Calculated properties

BaMg11Au in C2/m, (001) surface by DFT (r2SCAN) → surface formation energy 0.71 J/m2
YTiNbO6 in P21/c by DFT (r2SCAN) → BTE-calculated LTC along the a axis at room temperature using r2SCAN 6.00 W/m-K, lattice contribution to the thermal conductivity along b at room temperature (Boltzmann transport, r2SCAN meta-GGA) 4.69 W/m-K, c-axis lattice thermal conductivity at room temperature from the Boltzmann transport equation with r2SCAN 3.56 W/m-K, phonon mean-free-path at a normalised accumulated thermal conductivity of 0.5 at room temperature (Peierls–Boltzmann equation, r²SCAN) 28.8 nm, isotope-pure κ_ph at room temperature, averaged over directions (BTE, r2SCAN) 4.76 W/m-K, Γ_4ph/Γ_total of heat-carrying phonons at room temperature (r2SCAN, BTE) 3.8 %
LiMnSnO4 in Imma by r2SCAN+U with independent particles and r2SCAN+U's gap, at long wavelengths → long-wavelength birefringence in the independent-particle approximation 0.202, index of refraction n(λ → ∞) at the independent-particle level 2.06
scandium pyrosilicate in P2_1/c by Boltzmann equation in r2SCAN → ratio of coherence conductivity κ_c to total lattice thermal conductivity κ_L at room temperature (BTE with the r2SCAN functional) 6.22 %, κ_L,max/κ_L,min at room temperature (r2SCAN, BTE) 1.19, κ_lat along the lowest-conductivity axis (T = 300 K, BTE, r²SCAN) 7.46 W/m-K, mean relative phonon linewidth at room temperature (BTE, r2SCAN) 1.61 %, average lattice thermal conductivity at room temperature from the Boltzmann transport equation with r2SCAN 7.93 W/m-K, average lattice thermal conductivity at room temperature for a grain size of 20 nm (r2SCAN) 3.36 W/m-K [lab value: Sc2Si2O7 (C2/m): thermal conductivity = 9.3 W/(m K) (polycrystal, 295 K, steady-state thermoreflectance)]